Simulation summary

crystal, space group, case, functional, remark, result, experimental value
MnPdGe, P-62m, -, GGA-PBEsol, -, DOS near E_F (about ±0.4 eV) 0.422 states/eV per atom; degree of spin polarisation around E_F -39.72 %; maximum spin magnetic moment on a single atom 3.325 Bohr magnetons, -
L12 Ag3Au, -, "neutral missing Ag atom (VAg), cell size N_atoms = 32", GGA-PBE, -, "avg. 1NN radial relaxation around the defect (+ outward, − inward) -0.038 angstrom; maximum host-atom displacement 0.051 angstrom", -
Pt1 S2 Se2 Sn1, "P2/m, monoclinic", -, PET-OMat-S+D3(BJ) (machine-learned potential), -, ΔE_f -0.5 eV per atom, -
Al1 As3 Ga1 In1, "Imm2, orthorhombic", "(010) surface plane, 4.1 Å thick layer", HSE06@PBE, -, ionization energy 5.6 eV, -
ordered Ge0.5Si2.5N4, "Pm, monoclinic", -, HSE, -, computed largest eigenvalue gap in the neighborhood of the Fermi level 5.662 eV; computed energy separation between the highest filled and lowest empty states 5.662 eV, -
Ag1 Au2 Sn1, "Cmcm, orthorhombic", "(110) surface plane, 10.2 Å thick layer", GGA-PBEsol, -, γ_surf 0.9 J/m2, -
Ta, Im-3m, "(110) surface, 13.9 Å film", r²SCAN, -, γ_surf 2.5 J/m2, "Ta (bcc, Im-3m): mean surface energy = 2.9 J/m² (value for 0 K)"
Mg1 O6 Re1 Sr2, "Fm-3m, cubic", "neutral missing Mg atom (VMg), cell size N_atoms = 40", GGA-PBE, doubtful, DOS near E_F (about ±0.4 eV) 0.215 states/eV per atom; degree of spin polarisation around E_F 34.22 %; net spin magnetization integrated over the cell 1.539 Bohr magnetons; maximum spin magnetic moment on a single atom 0.184 Bohr magnetons, -
15R-SiC, R3m, "neutral C interstitial, 40-atom cell, C-rich", GGA-PBE, doubtful: it includes the strain energy of another functional's geometry, E_f 6.8 eV, -
ordered In0.5Ga0.5As0.5Sb0.5, "P3m1, trigonal", "(11-20) surface plane, 4.3 Å thick layer", GGA-PBEsol, -, EA 3.7 eV, -
ordered W0.4Mo0.6S0.6Se1.4, "Cm, monoclinic", "two-dimensional structure, 2L", r²SCANh, -, computed minimum direct energy gap 1.929 eV, -
zinc-blende GeC, F-43m, "P substituting for Ge, 1 in 16", GGA-PBEsol, -, computed largest eigenvalue gap in the neighborhood of the Fermi level 1.503 eV; computed energy separation between the highest filled and lowest empty states 0.000 eV, -
Ag1 Ir1 Te4, "P21/c, monoclinic", -, GGA-PBEsol, -, a-axis lattice constant 6.739 angstrom; b 6.590 angstrom; lattice parameter c 6.593 angstrom; density 9.198 g cm⁻³; avg. NN distance r_NN 2.671 angstrom; β (conventional cell) 92.00 °, -
Co2 Ge3 Pd1 Ti3, "Amm2, orthorhombic", -, LDA, -, computed band gap 0.0 eV, -
ordered ZnS0.8Te0.2, "I-4m2, tetragonal", -, GGA-PBE, doubtful: it includes the strain energy of another functional's geometry, ΔE_f -0.7 eV per atom, -
C1 Hf2 N4 Zr3, "Cm, monoclinic", "neutral missing N atom (VN) (site 2 of 4), cell size N_atoms = 30", r²SCAN, -, "avg. 1NN radial relaxation around the defect (+ outward, − inward) 0.060 angstrom; maximum host-atom displacement 0.081 angstrom", -
B1 InP, -, "neutral missing In atom (VIn), 32-atom simulation cell, In-rich chemical potentials", vdW-DF, doubtful: it includes the strain energy of another functional's geometry, E_f 1.5 eV, -
stage-1 LiC6, -, "(10-10) surface plane, 7.5 Å thick layer", GGA-PBE, -, γ_surf 3.6 J/m2, -
Re3S4Cl, P-1, "sheet, 1 layer", HSE06@PBE, -, ionization energy 7.2 eV, -
Cr1 O4 Ti1, "Cmmm, orthorhombic", "(010) surface plane, 9.7 Å thick layer", WC, doubtful: it includes the strain energy of another functional's geometry, γ_surf 0.7 J/m2, -
ordered Zr0.4Ti0.6, "Cm, monoclinic", "Ta substituting for Ti (TaTi) (site 2 of 6), site fraction 1/18", GGA-PBEsol, -, energy of substitution 0.2 eV, -
TaSe2, C2/m, "sheet, 1 layer", GGA-PBE, -, computed band gap 0.0 eV, "bulk TaSe2 (P63/mmc): band gap = 0 eV (a metal, no gap)"
S4 Ta1 W1, "P-6m2, hexagonal", "As substituting for S (AsS) (next to 3 Ta), site fraction 1/16", rev-vdW-DF2, -, a-axis lattice constant 3.243 angstrom; lattice parameter c 12.41 angstrom; mean dopant–neighbour distance over the 3 closest atoms 2.626 angstrom; ΔV_atom/V_atom 0.673 %, -
ordered Mg0.5Zn0.5O, "P4/mmm, tetragonal", -, r²SCAN, -, computed band gap 2.3 eV, Mg0.5Zn0.5O (alloy): band gap = 4.5 eV (film)